First-principles data

PBEsol+DMFT gives La2Mn2O5 (space group Pbam) (+4.5% shear strain between [001] and [010]) a largest lasting moment of a d shell in the paramagnet of 4.613 μB and a largest instantaneous moment of a d shell of 4.657 μB. MS-PBEl predicts that zincblende mercury monoxide has an energy relative to the rocksalt structure of -49.86 meV/atom. rVV10 predicts that ZrSnS$_{2}$Se$_{2}$ (space group C2/m) has a density of states within about 0.2 eV of the Fermi level of 0.226 states/eV per atom, a shear modulus (Hill average) of 16.11 GPa, a Young's modulus (Hill average) of 41.82 GPa and a Poisson's ratio (Hill average) of 0.298. PBEsol predicts that Ru$_{5}$Ni$_{3}$ (space group Cmmm) has a formation energy of 0.17 eV/atom. r2SCAN gives CaBiO2Br (space group C2/m) a density of 6.165 g/cm³, a mean distance to the nearest neighbour of 2.326 Å, a lattice constant a of 12.21 Å, a lattice constant b of 3.696 Å, a lattice constant c of 8.734 Å and a β of the conventional cell of 99.23 °. PBEsol predicts that Co7Sn3 (space group C2/m) has a formation energy of 0.09 eV/atom. HSE06 gives Na2IrBr6 (space group Fm-3m) a density of states within about 0.2 eV of the Fermi level of 0.748 states/eV per atom. HSE06 gives wurtzite zinc monoselenide (space group P6$_{3}$mc) ([11$\bar{2}$0] axis strained uniaxially by -1.5%) a lattice constant a of 4.029 Å, a lattice constant c of 6.622 Å, a density of 5.205 g/cm³, a mean distance to the nearest neighbour of 2.459 Å, a shortest distance from Se to its first shell of neighbours of 2.459 Å and a longest distance from Se to its first shell of neighbours of 2.471 Å. In the lab, unstrained ZnSe (P63mc) shows a = 4.003, c = 6.54 Å (single crystal). In the lab, unstrained ZnSe (wurtzite, P63mc) shows a density of 5.26 g/cm³ (300 K). r2SCAN predicts that CuPt$_{2}$NiAl$_{4}$ (space group Cmmm) has a formation energy of -0.74 eV/atom. MS1 predicts that SbB$_{3}$N$_{4}$ (space group Amm2) has a density of states within about 0.2 eV of the Fermi level of 0.091 states/eV per atom. BEEF-vdW predicts that CuSnSb$_{2}$ (space group I$\bar{4}$2d) has a volume of 31.4 Å³/atom. TASK gives RuAsSe (space group P21/c) a computed smallest direct gap of 1.224 eV. r2SCAN predicts that TiNb$_{6}$Al (space group Amm2) has a density of states within about 0.2 eV of the Fermi level of 1.052 states/eV per atom. HSE06 predicts that Pt$_{6}$GaGe (space group I$\bar{4}$2m) (ε$_{biax}$ = -0.8% in the (001) plane) has a volume of 14.9 Å³/atom. SevenNet-0 (machine-learned potential) predicts that yttrium orthoarsenate (YAsO$_{4}$) (space group I4$_{1}$/amd) has a volume of 11.2 Å³/atom. In experiments on it, the volume is 12.40 Å³/atom (diffraction). r2SCAN gives Sr$_{2}$UCoO$_{6}$ (space group Fm$\bar{3}$m) a largest spin moment on one atom of 2.540 μB.